Relaxed structures from a DFT study of interstitial P in PbZrO3 (Pbam)

They can include metastable forms and reference structures, such as a clean host or a free molecule. Learned potentials proposed many of the starting structures, and made any amorphous part.

A periodic cell (O48PPb16Zr16, charge +3), relaxed in r2SCAN with forces of up to 0.11 eV/Å left:
81
Lattice="-5.9157 0 8.2202 5.9157 0 8.2202 0 11.8259 0" pbc="T T T"
O 0.307 2.64 1.826
O -0.297 9.13 1.855
Zr 1.434 4.446 1.994
O 0.299 6.291 2.012
Zr -1.414 7.458 2.045
O 0.013 11.802 2.494
Pb -1.321 4.327 3.171
Pb 1.196 1.56 3.996
Pb 1.7 7.487 3.975
Pb -1.224 10.382 3.971
O -1.266 1.872 4.091
O 1.497 4.215 4.112
O -1.597 7.567 4.138
O 1.326 9.938 4.117
P -1.937 4.705 5.614
O -0.152 11.683 5.822
O -3.005 5.821 5.931
O 2.897 0.042 6.029
O -3.096 0.193 5.992
O 2.794 5.944 6.04
Zr -1.431 1.392 6.116
Zr 4.392 7.495 6.149
Zr 1.516 10.382 6.147
Zr 4.35 1.442 6.164
Zr 1.422 4.344 6.185
O -0.612 5.391 6.184
Zr -1.526 7.614 6.24
Zr -4.415 10.421 6.151
O 3.133 3.137 6.307
O -3.082 8.843 6.286
O 0.286 2.654 6.372
O -2.473 3.445 6.385
O -0.028 8.84 6.464
O 2.814 8.834 6.49
Pb 4.041 4.625 8.051
Pb 4.666 10.326 8.136
O -1.206 1.142 8.219
O 4.74 1.101 8.214
Pb -4.631 1.491 8.238
O -4.304 4.722 8.2
O 1.633 4.652 8.241
O 4.126 7.126 8.242
O -1.807 7.151 8.242
Pb 1.713 7.46 8.206
O -4.737 10.688 8.221
O 1.152 10.704 8.231
Pb 1.206 1.598 8.304
Pb -4.315 7.348 8.343
Pb -1.201 10.44 8.255
Pb -1.526 4.535 8.76
O 0.059 2.927 10.018
O -2.86 3.038 10.145
O -0.251 9.079 10.11
Zr 4.39 1.389 10.229
O 3.037 2.973 10.178
O -3.311 8.602 10.156
O 2.669 8.667 10.163
Zr -1.541 1.475 10.308
Zr -1.449 7.452 10.281
Zr -4.403 10.376 10.273
Zr 1.504 10.409 10.271
Zr 1.434 4.461 10.388
O -0.001 5.966 10.354
O -2.905 11.752 10.399
O -2.849 5.769 10.493
O 3 5.868 10.527
O 3.072 11.693 10.45
O 0.03 0.055 10.645
Pb 1.788 7.553 12.159
O -1.332 1.85 12.348
O -1.741 7.669 12.333
O 1.311 9.991 12.324
Pb -1.184 10.408 12.298
Pb 1.176 1.531 12.394
O 1.384 4.139 12.41
Pb -1.847 4.471 12.388
O -0.075 11.788 13.992
O -0.282 5.81 14.342
Zr 1.138 4.46 14.426
O 0.217 2.715 14.624
O -0.152 8.978 14.596

A periodic cell (O48PPb16Zr16, charge +2, atomic moments summing to 0.7 μB), relaxed in r2SCAN with forces of up to 0.15 eV/Å left:
81
Lattice="-5.9157 0 8.2202 5.9157 0 8.2202 0 11.8259 0" pbc="T T T"
O -0.084 8.899 1.818
O 0.272 2.73 1.925
Zr -1.395 7.283 2.01
O -0.068 5.781 2.196
O 0.001 11.77 2.246
Pb -1.509 10.201 3.373
Pb 1.164 1.618 3.966
Pb -1.786 4.389 3.993
O -1.269 1.751 4.089
O 1.637 4.017 4.089
Pb 1.814 7.345 4.126
O -1.645 7.688 4.063
O 1.494 10.028 4.115
O -2.98 5.867 5.697
O 2.945 5.891 5.75
O -0.214 11.528 5.917
O -3.175 0.33 5.997
O 0.011 5.866 6.003
Zr 1.448 4.405 6.144
Zr -1.511 7.198 6.109
P -1.236 10.31 6.09
Zr 1.728 10.332 6.139
Zr -4.225 10.367 6.119
O 3.007 11.824 6.065
Zr -1.555 1.6 6.163
O -0.27 9.048 6.247
O 0.293 2.684 6.313
O 3.219 3.113 6.339
O -2.682 3.204 6.342
O -3.207 8.561 6.37
O 2.804 8.68 6.387
Pb 4.85 10.355 8.018
O 1.245 10.579 8.15
O -1.196 1.18 8.181
O 4.778 1.223 8.188
Pb -4.619 1.42 8.209
Pb 1.217 1.468 8.227
Pb 4.183 4.368 8.184
O -4.133 4.715 8.189
O 1.804 4.727 8.187
O -1.768 6.97 8.188
O 4.152 6.996 8.181
Pb -4.175 7.492 8.234
O -4.611 10.583 8.166
Pb -1.696 4.413 8.275
Pb 1.79 7.395 8.264
Pb -1.448 10.448 8.834
O 0.212 2.773 9.979
O 3.201 3.117 10.047
O -3.04 8.778 9.955
O 2.877 8.774 10.038
O -2.734 3.116 10.064
O -0.046 8.848 10.118
Zr 4.403 1.474 10.217
Zr -4.467 4.434 10.232
Zr 1.508 10.343 10.167
O -2.96 0.023 10.27
O 2.949 0.017 10.34
Zr -1.492 1.519 10.288
Zr 1.425 4.413 10.256
Zr -1.413 7.326 10.267
Zr -4.384 10.343 10.336
O -0.072 5.791 10.377
O -0.062 11.717 10.47
O -3.011 5.928 10.636
O 2.896 5.94 10.567
O -1.294 1.755 12.311
O 1.661 4.003 12.289
Pb -1.779 4.433 12.335
Pb 1.787 7.422 12.272
O -1.65 7.696 12.311
O 1.461 10.068 12.299
Pb 1.257 1.486 12.424
Pb -1.059 10.279 12.441
O -0.032 11.688 14.116
O -0.028 5.826 14.191
Zr -1.388 7.326 14.349
Zr -1.484 1.484 14.359
Zr 1.437 4.419 14.361
O 0.316 2.697 14.483
O -0.13 8.964 14.489

A periodic cell (O48PPb16Zr16, charge +1), relaxed in r2SCAN with forces of up to 0.14 eV/Å left:
81
Lattice="-5.9157 0 8.2202 5.9157 0 8.2202 0 11.8259 0" pbc="T T T"
O 0.115 2.861 1.738
O -0.261 9.086 1.85
Zr -1.437 7.409 2.024
O 0.09 6.056 2.086
O 0.06 0.065 2.397
Pb -1.365 4.318 3.48
Pb -1.169 10.338 4.017
Pb 1.193 1.516 4.085
O -1.299 1.853 4.081
O 1.35 4.2 4.102
O -1.661 7.701 4.116
O 1.293 9.963 4.099
Pb 1.697 7.379 4.207
O 0.016 -0.001 5.713
O -2.744 5.681 5.924
O 2.97 5.822 5.867
O 0.248 6.332 6.016
O -2.961 11.818 6.023
O 2.968 11.795 5.991
Zr -1.45 1.343 6.145
P -1.657 4.46 6.13
Zr 4.346 1.455 6.157
Zr 1.221 4.49 6.152
Zr 4.441 7.428 6.17
Zr -1.412 7.546 6.194
Zr -4.401 10.358 6.172
Zr 1.516 10.363 6.164
O 3.074 3.092 6.292
O -2.668 3.172 6.303
O 2.667 8.672 6.309
O 0.254 2.667 6.436
O -3.228 8.658 6.352
O -0.279 9.159 6.391
Pb 4.015 4.453 8.086
O -1.212 1.091 8.227
O 4.713 1.1 8.199
O -4.16 4.736 8.19
O 1.636 4.754 8.195
O -1.749 7.102 8.225
O 4.083 7.152 8.214
Pb 1.654 7.369 8.237
Pb 4.689 10.318 8.205
O -4.757 10.668 8.22
O 1.175 10.664 8.221
Pb -4.732 1.536 8.273
Pb 1.233 1.588 8.286
Pb -4.185 7.404 8.266
Pb -1.265 10.362 8.31
Pb -1.489 4.567 8.825
O 0.116 2.864 10.005
O 3.006 2.988 9.993
O -3.169 8.719 10.011
O -0.231 9.066 10.098
Zr 4.362 1.43 10.246
O -2.953 2.932 10.222
Zr -4.459 4.46 10.198
O 2.691 8.688 10.18
Zr -1.549 1.456 10.3
O 0.047 6.006 10.348
Zr -1.459 7.45 10.328
Zr -4.385 10.356 10.284
Zr 1.516 10.38 10.266
Zr 1.454 4.463 10.371
O -2.876 11.723 10.435
O 3.032 11.737 10.44
O 2.95 5.912 10.506
O -2.922 5.86 10.604
O 0.047 0.038 10.669
Pb 1.802 7.539 12.201
O -1.281 1.817 12.348
O -1.62 7.722 12.349
O 1.317 9.967 12.341
Pb 1.145 1.465 12.361
O 1.45 4.123 12.366
Pb -1.177 10.38 12.352
Pb -1.868 4.43 12.473
O 0.006 0.01 14.013
O -0.04 5.934 14.31
Zr 1.279 4.462 14.391
O -0.245 9.043 14.608
O 0.16 2.826 14.66

A periodic cell (O48PPb16Zr16, charge +4, atomic moments summing to 0.7 μB), relaxed in r2SCAN with forces of up to 0.14 eV/Å left:
81
Lattice="-5.9157 0 8.2202 5.9157 0 8.2202 0 11.8259 0" pbc="T T T"
O -0.054 8.841 1.81
O 0.303 2.685 1.865
Zr 1.461 4.407 2.045
Zr -1.403 7.249 1.998
O -0.139 5.691 2.107
O -0.044 11.73 2.268
Pb -1.444 10.155 3.327
Pb -1.783 4.338 3.921
Pb 1.192 1.583 3.986
O -1.633 7.636 4.048
O -1.247 1.753 4.099
O 1.621 4.032 4.07
Pb 1.798 7.396 4.142
O 1.484 10.046 4.098
O 2.9 5.905 5.761
O -3.105 6.085 5.849
P -1.464 10.313 5.918
O 2.93 0.047 6.049
O 0.017 5.877 6.016
O -0.289 11.469 6.008
Zr 4.41 1.469 6.145
Zr 1.45 4.407 6.136
Zr -1.442 7.224 6.1
Zr 1.638 10.342 6.141
O -2.616 11.522 6.102
Zr -1.454 1.593 6.173
O 0.323 2.634 6.261
O -2.756 3.086 6.337
O 3.243 3.151 6.251
O -2.647 9.189 6.272
O -0.329 9.152 6.265
O 2.764 8.683 6.385
O 4.74 1.174 8.193
O -1.128 1.291 8.212
Pb 1.291 1.417 8.245
Pb -4.676 1.478 8.202
Pb -1.729 4.401 8.23
Pb 4.237 4.379 8.167
O 1.781 4.634 8.184
O -4.118 4.734 8.191
O -1.744 7.043 8.171
O 4.12 6.966 8.174
Pb 1.772 7.406 8.223
Pb 4.756 10.332 8.16
O -4.708 10.642 8.183
O 1.279 10.632 8.197
Pb -4.108 7.289 8.416
Pb -1.339 10.428 8.774
O -2.702 3.16 10.048
O 2.852 8.738 10.028
O -2.953 8.878 9.96
O 3.254 3.155 10.148
O -0.093 8.897 10.105
Zr 4.407 1.462 10.238
O 0.331 2.663 10.156
Zr 1.419 4.414 10.221
Zr 1.533 10.331 10.223
O -2.942 0.035 10.277
Zr -1.509 1.53 10.264
Zr -1.407 7.327 10.271
Zr -4.347 10.352 10.294
O 2.916 0.047 10.377
O -0.078 5.79 10.374
O -3.165 6.105 10.448
O -0.13 11.654 10.489
O 2.867 5.932 10.574
Pb 1.774 7.33 12.175
Pb 1.191 1.616 12.275
O -1.242 1.782 12.311
O 1.645 4.071 12.31
O -1.669 7.696 12.309
O 1.382 10.021 12.312
Pb -1.167 10.301 12.303
Pb -1.714 4.382 12.472
O 0.022 11.78 14.087
O -0.141 5.747 14.194
Zr 1.428 4.44 14.363
Zr -1.424 7.315 14.35
Zr 1.395 10.311 14.357
O 0.235 2.78 14.549
O -0.072 8.883 14.566

A periodic cell (O96PPb32Zr32, charge -3), relaxed in r2SCAN:
161
Lattice="0 11.8259 -8.2202 0 -11.8259 -8.2202 -11.8314 0 -8.2202" pbc="T T T"
O -11.827 0.005 -23.344
Zr -10.416 -1.409 -22.492
O -8.889 0.023 -22.523
O -11.602 2.823 -22.526
O -9.767 -1.979 -20.555
P -11.827 0.003 -20.555
Pb -10.037 1.832 -20.557
O -5.877 0.038 -18.846
O -11.811 -5.922 -18.655
Zr -10.417 -1.41 -18.616
O -8.894 0.027 -18.587
O -11.6 2.822 -18.584
Zr -10.375 -7.342 -18.489
O -2.949 -0.006 -18.47
Zr -7.413 1.463 -18.472
Zr -10.408 4.508 -18.491
O -9.084 -3.135 -18.314
O -6.129 -2.785 -18.302
O -8.638 3.124 -18.311
O -5.714 2.817 -18.222
O -11.828 0.003 -17.764
Pb -10.68 -10.357 -16.513
Pb -10.094 -4.129 -16.467
Pb -7.167 -1.499 -16.459
O -7.695 7.139 -16.453
Pb -7.675 -7.452 -16.44
O -10.102 -7.162 -16.443
O -7.696 -4.68 -16.435
O -10.472 -1.754 -16.449
O -4.77 -1.134 -16.437
O -7.055 1.147 -16.45
Pb -10.681 1.465 -16.374
Pb -4.659 1.503 -16.43
Pb -7.675 4.379 -16.442
O -10.095 4.663 -16.445
Pb -10.097 7.696 -16.422
O -10.476 10.07 -16.44
O -6.11 -2.809 -14.67
O -11.823 0.006 -14.675
O -8.633 3.114 -14.651
O -8.645 -8.71 -14.584
O -3.183 -3.115 -14.578
O -5.695 2.796 -14.586
O -2.74 3.144 -14.574
O -9.083 8.692 -14.577
Zr -4.499 -7.386 -14.396
Zr -10.407 -7.316 -14.398
Zr -7.326 -4.433 -14.396
O -9.06 -3.115 -14.437
Zr -4.413 -1.457 -14.415
Zr -10.277 -1.449 -14.385
O -8.874 0.012 -14.418
Zr -7.42 1.474 -14.368
O -11.595 2.82 -14.355
Zr -10.375 4.484 -14.399
Zr -4.47 4.456 -14.405
Zr -7.355 7.38 -14.406
O -5.907 -5.904 -14.259
O -0.223 -2.813 -14.308
O -2.933 -0.017 -14.299
Zr -1.408 1.417 -14.27
O -5.911 5.918 -14.304
O -11.807 5.908 -14.236
O -8.844 -5.903 -14.035
O -2.976 -5.917 -14.034
O -5.943 -0.026 -14.039
O -8.817 5.874 -14.024
O -3.005 5.96 -14.024
Pb -4.79 -10.391 -12.32
O -7.131 -9.984 -12.334
O -4.382 -7.676 -12.335
O -10.133 -7.537 -12.334
Pb -1.844 -7.392 -12.332
Pb -7.657 -7.289 -12.329
Pb -4.167 -4.53 -12.337
Pb -9.979 -4.425 -12.331
O -1.69 -4.281 -12.334
O -7.443 -4.14 -12.334
O -4.69 -1.833 -12.334
Pb -1.79 -1.825 -12.332
O -10.591 -1.514 -12.334
Pb -7.031 -1.437 -12.33
Pb -4.494 1.599 -12.341
Pb -10.623 1.717 -12.333
O -7.441 1.783 -12.333
O -2.055 1.988 -12.333
O -10.061 4.042 -12.334
O -4.327 4.091 -12.333
Pb -1.794 4.322 -12.337
Pb -7.676 4.448 -12.339
Pb -4.147 7.384 -12.333
Pb -10.029 7.511 -12.331
O -7.498 7.744 -12.334
O -4.376 10.056 -12.333
Pb -7.333 10.228 -12.332
O -8.846 -5.901 -10.637
O -2.977 -5.918 -10.637
O -5.943 -0.026 -10.627
O -8.817 5.874 -10.643
O -3.004 5.959 -10.647
O -5.914 -5.912 -10.411
O -0.222 -2.815 -10.363
O -2.93 -0.02 -10.365
Zr -1.409 1.417 -10.397
O -5.91 5.919 -10.364
O -0.013 5.928 -10.431
Zr -1.547 -10.372 -10.282
Zr -4.499 -7.386 -10.272
Zr -1.415 -4.502 -10.27
Zr -7.325 -4.433 -10.271
Zr -4.413 -1.456 -10.252
Zr -10.278 -1.448 -10.283
Zr -7.421 1.475 -10.298
O -11.593 2.817 -10.312
Zr -4.468 4.455 -10.263
Zr -1.448 7.349 -10.269
Zr -7.354 7.377 -10.262
O -0.231 9.016 -10.308
Zr -4.402 10.355 -10.297
O -2.764 -8.705 -10.234
O -9.06 -3.114 -10.231
O -8.875 0.013 -10.249
O -3.182 -3.114 -10.086
O -5.699 2.8 -10.07
O -2.743 3.141 -10.088
O -6.11 -2.81 -10.003
O -11.829 0.003 -9.995
O -8.637 3.11 -10.009
O -3.189 8.72 -10.014
Pb -1.144 10.366 -8.292
O -1.351 -10.063 -8.219
Pb -1.729 -7.688 -8.202
O -4.128 -7.135 -8.233
O -1.726 -4.658 -8.225
Pb -4.148 -4.37 -8.224
Pb -7.168 -1.494 -8.211
O -4.77 -1.14 -8.231
O -7.055 1.136 -8.217
Pb -4.661 1.504 -8.239
O -1.343 1.765 -8.228
Pb -1.728 4.139 -8.246
O -4.124 4.701 -8.215
O -1.726 7.168 -8.223
Pb -4.147 7.45 -8.22
Pb -1.147 -1.458 -8.149
O -5.728 2.831 -6.464
O -3.19 -3.107 -6.437
O -6.13 -2.784 -6.365
Zr -1.448 -4.476 -6.179
O -2.935 -0.017 -6.203
Zr -7.409 1.463 -6.193
Zr -1.547 1.456 -6.167
O -2.771 3.116 -6.22
Zr -1.415 7.324 -6.177
O -0.234 -2.806 -6.14
Zr -4.403 -1.467 -6.149
O -0.012 -5.896 -6.014
O -5.866 0.046 -5.822
O -1.76 -4.032 -4.114
Pb -1.202 -1.708 -4.112
O -1.233 1.516 -4.114

A periodic cell (O96PPb32Zr32, charge -1), relaxed in r2SCAN:
161
Lattice="0 11.8259 -8.2202 0 -11.8259 -8.2202 -11.8314 0 -8.2202" pbc="T T T"
O -11.778 0.017 -22.225
O -10.164 -1.79 -20.557
Pb -10.563 1.488 -20.579
O -10.206 4.074 -20.56
O -11.752 0.026 -18.884
O -5.892 0.01 -18.864
O -11.82 -5.909 -18.626
O -8.807 -0.018 -18.565
Zr -10.408 -7.38 -18.49
Zr -10.247 -1.448 -18.497
Zr -7.423 1.483 -18.49
Zr -10.39 4.47 -18.494
O -11.645 -9.003 -18.262
O -6.113 -2.816 -18.264
O -5.706 2.807 -18.251
O -8.67 3.106 -18.265
O -9.068 -3.121 -18.209
O -11.603 2.849 -18.189
Pb -10.617 -10.313 -16.449
Pb -7.645 -7.442 -16.439
O -10.033 -7.007 -16.445
O -7.719 -4.813 -16.446
Pb -10.107 -4.381 -16.437
Pb -7.133 -1.508 -16.446
O -10.67 -1.157 -16.446
O -4.732 -1.15 -16.406
O -7.078 1.142 -16.443
O -1.187 1.151 -16.406
Pb -10.581 1.51 -16.411
Pb -4.691 1.511 -16.4
Pb -7.626 4.377 -16.438
O -10.044 4.807 -16.444
O -7.706 7.02 -16.443
Pb -10.127 7.451 -16.437
O -11.63 -8.971 -14.744
O -6.115 -2.857 -14.746
O -5.791 2.883 -14.672
O -8.699 3.108 -14.69
O -9.049 8.722 -14.691
O -8.679 -8.724 -14.618
O -9.069 -3.099 -14.616
O -3.152 -3.083 -14.568
O -11.623 2.81 -14.594
O -2.764 3.086 -14.57
Zr -7.419 -10.345 -14.394
Zr -10.413 -7.371 -14.398
Zr -4.49 -7.4 -14.397
Zr -7.338 -4.452 -14.398
Zr -10.329 -1.479 -14.393
Zr -7.501 1.462 -14.394
Zr -10.403 4.446 -14.396
Zr -4.498 4.475 -14.395
Zr -7.348 7.383 -14.396
Zr -10.249 10.366 -14.395
Zr -4.428 -1.471 -14.313
O -8.938 0.024 -14.34
O -2.961 0.003 -14.289
Zr -1.491 1.472 -14.315
O -5.922 5.932 -14.25
O -8.812 11.805 -14.34
O -5.912 -5.919 -14.235
O -2.937 -5.96 -14.08
O -2.981 5.96 -14.077
O -8.875 -5.913 -14.001
O -5.973 -0.016 -14.004
O -8.875 5.913 -13.971
Pb -7.723 -7.391 -12.357
Pb -10.029 -4.431 -12.354
O -4.962 -2.145 -12.377
Pb -7.189 -1.488 -12.353
O -0.958 2.146 -12.377
Pb -1.75 4.51 -12.355
Pb -4.746 -10.376 -12.326
O -7.232 -10 -12.331
O -4.263 -7.746 -12.333
Pb -1.804 -7.379 -12.336
Pb -4.168 -4.503 -12.345
O -1.658 -4.197 -12.338
O -7.544 -4.073 -12.34
O -10.517 -1.825 -12.33
Pb -0.98 -1.702 -12.349
Pb -10.657 1.482 -12.331
Pb -4.94 1.7 -12.348
O -7.586 1.791 -12.336
O -10.182 4.05 -12.329
O -4.261 4.195 -12.339
Pb -7.742 4.437 -12.328
Pb -10.006 7.399 -12.316
Pb -4.116 7.388 -12.332
O -7.57 7.777 -12.329
O -4.553 9.998 -12.326
Pb -7.095 10.349 -12.326
P -2.956 -0.003 -11.705
O -8.873 -5.915 -10.688
O -5.991 -0.019 -10.662
O -8.871 5.909 -10.69
O -2.931 -5.961 -10.601
O -2.98 5.953 -10.603
O -5.911 -5.912 -10.433
O -5.926 5.917 -10.408
O -0.003 5.92 -10.437
Zr -1.535 -10.365 -10.262
Zr -4.486 -7.387 -10.273
Zr -7.362 -4.469 -10.273
Zr -1.433 -4.465 -10.277
Zr -10.328 -1.481 -10.269
Zr -4.516 -1.545 -10.332
O -8.933 0.007 -10.343
Zr -7.504 1.451 -10.278
Zr -1.404 1.547 -10.334
Zr -4.486 4.467 -10.28
Zr -7.342 7.381 -10.269
Zr -1.434 7.388 -10.273
Zr -4.383 10.366 -10.262
O -3.198 -3.113 -10.095
O -0.191 -2.811 -10.115
O -5.737 2.818 -10.111
O -2.733 3.101 -10.086
O -2.772 -8.747 -10.005
O -9.089 -3.113 -10.048
O -6.158 -2.84 -9.975
O -2.955 -0.005 -9.951
O -8.697 3.11 -9.976
O -3.155 8.74 -10.012
O -0.219 9.023 -10.033
Pb -1.237 -1.459 -8.259
Pb -4.683 1.466 -8.264
Pb -1.745 -7.465 -8.209
O -4.137 -7.062 -8.22
O -1.774 -4.739 -8.23
Pb -4.166 -4.387 -8.212
Pb -7.17 -1.505 -8.189
O -4.803 -1.163 -8.224
O -10.673 -1.144 -8.223
O -7.079 1.153 -8.226
O -1.114 1.157 -8.224
Pb -1.755 4.388 -8.217
O -4.147 4.745 -8.231
O -1.782 7.066 -8.22
Pb -4.176 7.465 -8.206
Pb -1.226 10.317 -8.179
O -0.126 8.943 -6.451
O -3.152 -3.081 -6.426
O -6.123 -2.812 -6.371
O -0.199 -2.809 -6.389
O -5.717 2.808 -6.396
O -2.766 3.081 -6.431
Zr -1.429 -4.423 -6.175
Zr -4.393 -1.464 -6.174
Zr -1.527 1.465 -6.174
Zr -1.422 7.352 -6.175
O -2.957 -0.001 -6.078
O -0.011 -5.909 -6.009
O -0.002 5.892 -6.033
O -5.897 0.012 -5.787
O -0.02 -0.011 -5.787
O -1.657 -4.079 -4.112
Pb -1.172 -1.451 -4.105
O -1.364 1.829 -4.107
O -0.023 -0.005 -2.423
O -2.958 -0.001 -2.179

A periodic cell (O96PPb32Zr32, charge +1), relaxed in r2SCAN:
161
Lattice="0 11.8259 -8.2202 0 -11.8259 -8.2202 -11.8314 0 -8.2202" pbc="T T T"
O -8.851 -0.017 -22.45
O -11.821 0.008 -22.243
O -10.424 4.123 -20.565
O -10.5 -1.84 -20.549
Pb -10.644 1.497 -20.54
O -5.926 0.005 -18.864
O -11.587 6.299 -18.658
O -8.913 0.017 -18.644
Zr -10.419 -7.368 -18.504
Zr -10.299 -1.488 -18.497
Zr -7.493 1.483 -18.497
Zr -10.55 4.473 -18.509
O -9.061 -3.09 -18.252
O -11.534 2.634 -18.27
O -8.749 3.118 -18.307
O -11.678 -8.974 -18.218
O -6.142 -2.796 -18.242
O -5.78 2.838 -18.248
Pb -10.618 -10.266 -16.455
O -10.032 -7.011 -16.462
O -1.187 1.089 -16.459
Pb -7.725 4.405 -16.505
O -10.158 4.784 -16.453
Pb -10.149 7.415 -16.457
Pb -7.652 -7.412 -16.445
O -7.72 -4.799 -16.44
Pb -10.124 -4.393 -16.433
Pb -7.15 -1.51 -16.436
O -4.736 -1.152 -16.441
O -10.681 -1.132 -16.442
O -7.14 1.158 -16.443
Pb -10.585 1.533 -16.4
Pb -4.736 1.567 -16.418
O -7.747 7.058 -16.449
O -11.668 -8.979 -14.696
O -8.742 -8.765 -14.651
O -9.084 -3.099 -14.657
O -2.861 2.989 -14.694
O -8.735 3.09 -14.651
O -3.172 -3.102 -14.606
O -6.127 -2.815 -14.649
O -0.229 -2.757 -14.558
O -5.773 2.844 -14.649
O -11.699 2.865 -14.636
O -9.095 8.71 -14.585
Zr -7.465 -10.349 -14.376
Zr -10.344 -7.365 -14.425
Zr -4.544 -7.378 -14.39
Zr -7.371 -4.438 -14.376
Zr -10.29 -1.464 -14.38
Zr -4.419 -1.477 -14.382
Zr -1.546 1.401 -14.415
Zr -7.466 1.488 -14.381
Zr -7.361 7.394 -14.396
Zr -10.281 10.366 -14.384
O -11.73 -5.789 -14.322
Zr -1.432 -4.38 -14.338
Zr -10.381 4.458 -14.349
Zr -4.519 4.459 -14.347
O -5.91 5.954 -14.266
O -5.923 -5.883 -14.224
O -2.935 -0.063 -14.232
O -8.861 -0.011 -14.222
O -11.765 6.012 -14.217
O -2.97 5.926 -14.15
O -8.831 -5.969 -13.987
O -2.973 -5.909 -14.033
O -11.805 0.029 -13.987
O -5.911 0.027 -14.018
O -8.854 5.891 -14.005
Pb -1.402 4.303 -12.953
Pb -4.115 7.485 -12.482
Pb -1.161 -1.508 -12.387
O -1.298 1.843 -12.361
Pb -10.043 7.402 -12.358
Pb -4.779 -10.323 -12.31
O -7.251 -10.001 -12.329
O -4.335 -7.717 -12.317
Pb -10.101 -4.437 -12.265
Pb -4.167 -4.448 -12.306
O -7.529 -4.079 -12.328
O -1.658 -4.074 -12.312
O -4.63 -1.86 -12.333
O -10.508 -1.83 -12.333
Pb -7.1 -1.457 -12.331
Pb -10.664 1.459 -12.333
Pb -4.77 1.487 -12.344
O -7.244 1.863 -12.329
O -10.213 4.08 -12.322
O -4.391 4.139 -12.314
Pb -7.701 4.476 -12.318
O -7.531 7.75 -12.333
O -4.627 9.947 -12.329
Pb -7.092 10.362 -12.314
Pb -1.865 -7.42 -12.227
Pb -7.688 -7.319 -12.245
O -8.872 -5.979 -10.661
O -0.038 -0.066 -10.692
O -5.928 0.005 -10.684
O -11.795 0.054 -10.678
O -8.867 5.909 -10.668
O -2.974 -5.924 -10.613
O -2.716 5.673 -10.479
O -5.961 -5.904 -10.444
O -0.025 -5.919 -10.417
O -8.855 -0.009 -10.434
O -3 0.026 -10.443
O -5.906 5.945 -10.383
Zr -1.543 -10.377 -10.293
Zr -4.554 -7.366 -10.266
Zr -7.385 -4.42 -10.28
Zr -1.435 -4.434 -10.269
Zr -4.407 -1.472 -10.283
Zr -10.304 -1.438 -10.281
Zr -1.465 1.33 -10.293
Zr -7.456 1.463 -10.275
P -1.63 4.439 -10.295
Zr -4.604 4.451 -10.275
Zr -7.366 7.407 -10.27
Zr -1.394 7.536 -10.259
Zr -4.406 10.356 -10.267
O -2.792 -8.738 -10.073
O -9.139 -3.135 -10.086
O -3.184 -3.1 -10.061
O -2.663 3.159 -10.131
O -3.22 8.653 -10.061
O -0.259 9.153 -10.058
O -6.15 -2.801 -10.025
O -0.184 -2.833 -10.032
O -5.701 2.799 -10.022
O -8.686 3.095 -10.027
Pb -1.807 -7.444 -8.278
O -4.185 -7.067 -8.233
O -1.79 -4.694 -8.221
Pb -4.19 -4.426 -8.201
Pb -7.146 -1.512 -8.216
Pb -1.22 -1.54 -8.218
O -10.66 -1.158 -8.219
O -4.747 -1.133 -8.221
O -7.089 1.127 -8.22
O -1.202 1.113 -8.225
Pb -4.708 1.542 -8.15
O -4.179 4.713 -8.215
O -1.729 7.12 -8.203
Pb -4.174 7.411 -8.165
Pb -1.24 10.361 -8.175
Pb -1.556 4.571 -7.607
O -6.133 -2.8 -6.416
O -0.247 -2.753 -6.378
O -5.798 2.846 -6.412
O -3.225 -3.143 -6.316
O -2.926 2.944 -6.293
Zr -1.419 -4.425 -6.181
Zr -4.409 -1.446 -6.17
Zr -1.558 1.449 -6.161
O -2.896 -0.094 -5.994
O -5.885 0.032 -5.788
Pb -1.17 -1.412 -4.158
O -1.671 -4.135 -4.1
O -1.321 1.827 -4.105
O -2.932 -0.052 -2.218
